Formula  Space group  Case  Method  Remark  Result  experimental value
Ni7Re  Fm-3m, no. 225  -  MS-PBEl  doubtful  ΔHf 0.10 eV atom⁻¹  -
cubic antiperovskite Ca3GeO  Pm-3m, no. 221  at 2 GPa  DFT-PBEsol  -  cell volume per atom 19.9 Å^3/atom  Ca3GeO (Pm-3m) at ambient pressure: volume 21.14 Å³/atom (diffraction)
SrCO3 (strontium carbonate)  R32, no. 155  -  vdW-DF-cx  -  cell volume per atom 14.5 Å^3/atom  SrCO3 (Pnma): volume 12.76 Å³/atom (diffraction)
In4NSb3  I222, no. 23  -  DFT-PBEsol  -  ρ 7.400 g/cc; mean distance to the closest neighbouring atom 2.526 Å; cell length a 3.264 Å; lattice parameter b 7.755 Å; c lattice constant 14.87 Å; average distance from the N site to its 6 nearest neighbors 2.601 Å  -
TlPbI3 (thallium lead iodide)  Cmcm, no. 63  +3.6% biaxial strain in the (001) plane  DFT (r2SCAN)  -  distance from lead to the furthest atom in its first coordination sphere 3.297 Å; εzz (z normal to the (001) plane) -2.606 %  -
β-vanadium(V) oxide  P21/m, no. 11  +2% biaxial strain in the (001) plane  r²SCAN+D3(BJ)  -  cell length a 6.383 Å; lattice parameter b 3.620 Å; c lattice constant 6.891 Å; ρ 3.794 g/cc; mean distance to the closest neighbouring atom 1.708 Å; shortest V nearest-neighbour distance 1.576 Å  V2O5 (P21/m): a = 7.102, b = 3.567, c = 6.274 Å (powder X-ray diffraction, on the paper's own axes); unstrained V2O5 (orthorhombic, Pmmn): density 3.35 g/cm³ (theoretical density)
YLu2Sc3Pd6  Immm  +1% uniaxial strain along [001]  DFT (r2SCAN)  -  cell volume per atom 19.2 Å^3/atom  -
SnAl2MgO6  R3, no. 146  -  DFT (r2SCAN)  -  calculated minimum direct band gap 4.160 eV  -
ordered ZrTe0.5Se0.5  P-6m2, no. 187  -  MS2  -  DOS within ~0.2 eV of EF 0.363 states/eV per atom; ⟨vF⟩ 3.488 10⁵ m/s  -
ZnSn2Sb2  P3m1, no. 156  -  SCAN+rVV10  -  DOS within ~0.2 eV of EF 0.430 states/eV per atom  -
CsCuF6  R-3  -  r²SCAN+SOC  doubtful: the cell may not be fully relaxed  calculated minimum direct band gap 1.372 eV  -
Ca2Sr2Sb2Te  I4/mmm, no. 139  -  DFT (r2SCAN)  doubtful  conduction-band effective mass 0.34 m₀  -
InSbF6  C2/m, no. 12  -1.5% uniaxial strain along [100]  DFT-PBEsol  -  strain energy 0.635 meV per atom; uniaxial normal stress (compression negative) -0.268 GPa  -
ordered In0.8Ga0.2Sb0.4As0.6  Cm, no. 8  -  DFT (r2SCAN)  -  ρ 5.551 g/cc; mean distance to the closest neighbouring atom 2.613 Å; cell length a 22.76 Å; lattice parameter b 4.387 Å; c lattice constant 6.206 Å; conventional unit-cell parameter β 105.7 deg  -
γ-germanium nitride  Fd-3m, no. 227  -  DFT-PBEsol  -  conduction-band effective mass 0.40 m₀  -
Li2Se2BiPS2  Pm, no. 6  -  DFT (r2SCAN)  doubtful: it includes the strain energy of another functional's geometry  ΔHf -0.68 eV atom⁻¹  -
C10H9ClN2O  P-1, no. 2  -  r²SCAN+D3(BJ)  doubtful: the cell isn't fully relaxed  ΔHf -0.15 eV atom⁻¹  -
HfBaP2  R-3m, no. 166  -  DFT-PBEsol  -  compression modulus 78 GPa  -
Be3Hg3SeTe5  P3m1  +2% uniaxial strain along [0001], other dimensions held  hybrid DFT (HSE06)  -  calculated minimum direct band gap 0.245 eV  -
Cu6Se  R-3m  on the lattice of Pd6Se  DFT (r2SCAN)  -  mean distance to the closest neighbouring atom 2.422 Å; average distance from the Cu site to its 14 nearest neighbors 2.894 Å  -
ZrTaCr2C4  P2/m, no. 10  -  r²SCAN+rVV10  not the ground state  calculated band gap 0.00 eV  -
Mg2ScAg  I4/mmm  -  DFT-PBEsol  -  calculated band gap 0.00 eV  -
VHfBr6  P-31m, no. 162  spins parallel  rev-vdW-DF2  -  cell volume per atom 29.7 Å^3/atom  -
Mg3Cu4In  I4/mmm  -  r²SCAN+SOC  -  DOS within ~0.2 eV of EF 0.223 states/eV per atom  -
PdLaSb  P63/mmc, no. 194  -  PET-MAD-S 1.6 (machine-learned potential)  -  ΔHf -1.24 eV atom⁻¹  -
CaSrCsO6I  R3, no. 146  -  DFT (r2SCAN)  doubtful  directionally averaged hole effective mass (harmonic mean) 3.554 m₀  -
AlB2N3  Cm  at 4.5 GPa  GLLB-SC  doubtful  directionally averaged hole effective mass (harmonic mean) 1.152 m₀  -
W8Ta2Zr  C2/m, no. 12  -  DFT-PBEsol  -  ΔHf -0.03 eV atom⁻¹  -
C12H12S4  P21/c, no. 14  -  optB88-vdW  -  calculated minimum direct band gap 1.451 eV  -
ordered SnS0.2Se1.8  P3m1, no. 156  -  r²SCAN+D3(BJ)  -  ρ 5.699 g/cc; mean distance to the closest neighbouring atom 2.694 Å; cell length a 3.808 Å; c lattice constant 31.00 Å; average distance from the Sn site to its 6 nearest neighbors 2.697 Å  -
InPdMg5  P4/mmm, no. 123  -  GAM  -  DOS within ~0.2 eV of EF 0.343 states/eV per atom  -
WRu6Ti5  Cmmm  -  DFT (LDA)  -  ΔHf -0.61 eV atom⁻¹  -